First-principles data

hexagonal Au4In6K (P-6m2), (11-20) surface by r²SCAN -> work function 3.86 eV
orthorhombic CuHf2N4Sc (Cmmm) by r²SCAN -> shear modulus 135 GPa, Young's modulus 337 GPa
brannerite-type MgO6V2 (C2/m) by NEVPT2 -> energy of Ni²⁺'s ³T2 band 0.94 eV, energy of Ni²⁺'s ³T1(F) band 1.63 eV, energy of Ni²⁺'s ³T1(P) band 3.27 eV
orthorhombic MnSi2Ti (Pbam), (210) surface by r²SCAN -> surface energy 2.04 J/m²
rhombohedral Ga15O24Sc (R3) by HSE06 -> energy of formation -2.03 eV per atom
KNaSr3Ir8Si8 (I4mm) by r2SCAN+rVV10 -> shear modulus 54 GPa, Young's modulus 131 GPa
orthorhombic Be7C2N2 (Pmma) by a learned potential, on a structure that the potential relaxed and DFT didn't -> volume by a learned potential, on a structure that it relaxed and DFT didn't 6.71 Å³ per atom, formation energy by a learned potential, on a structure that it relaxed and DFT didn't -0.688 eV per atom, energy above rivals by a learned potential, on a structure that it relaxed and DFT didn't 60 meV per atom
tetragonal Pt5ScSi (P4/mmm), neutral Pt vacancy defect by r2SCAN with the RPA's correction -> energy of a vacancy of Pt with the RPA's correction 1.89 eV
trigonal CMoRe2 (P3m1) by r²SCAN -> shear modulus 161 GPa, Young's modulus 420 GPa
orthorhombic BaCaSe8Si4Sr8 (Pmn21), neutral Se vacancy defect, selenium-rich environment by r²SCAN -> defect formation energy 4.75 eV
orthorhombic FeO3Th (Pnma) by r2SCAN+U -> energy of formation -3.05 eV per atom
tetragonal Co5FeSi2 (P4/mmm) by r²SCAN -> net moment 1.22 μB per atom
L21 GaRu2V, (110) surface by r²SCAN -> surface energy 2.64 J/m²
orthorhombic B8MoRu (Pmma) by r²SCAN -> bulk modulus 290 GPa
tetragonal I2Na2SrTe (P4/nmm) by r2SCAN+rVV10 -> energy of formation -1.65 eV per atom
monoclinic Hf2O5Sn (P21/c) by HSE06 -> net moment 0.00 μB per atom
orthorhombic RuSi (Pnma) by PBEsol -> volume 13.3 Å³ per atom
orthorhombic Ba7BiGa2 (Cmc21) by r2SCAN+rVV10 (remark: the magnetic order is undecided) -> net moment 0.00 μB per atom
orthorhombic CaSn2Te3 (Immm) by r2SCANh -> theoretical least direct gap 1.07 eV, theoretical band gap with spin-orbit coupling 0.86 eV, density 5.61 g/cm³, energy above competing phases 28 meV/atom
triclinic Cd5CuMg17S24Tl (P1) by r2SCANh -> theoretical band gap with spin-orbit coupling 1.70 eV, density 3.01 g/cm³, energy above competing phases 35 meV/atom
monoclinic F7GaPb (P21) by HSE06 -> theoretical band gap 3.48 eV
Ti2Co (I4/mmm), (001) surface by r²SCAN -> surface energy 2.22 J/m²
orthorhombic PdSmSn (Pnma) by r²SCAN -> volume 22.9 Å³ per atom [measured: volume = 22.48 Å³/atom (diffraction)]
cubic AsPdSb (P213) by r2SCAN+rVV10 -> bulk modulus 113 GPa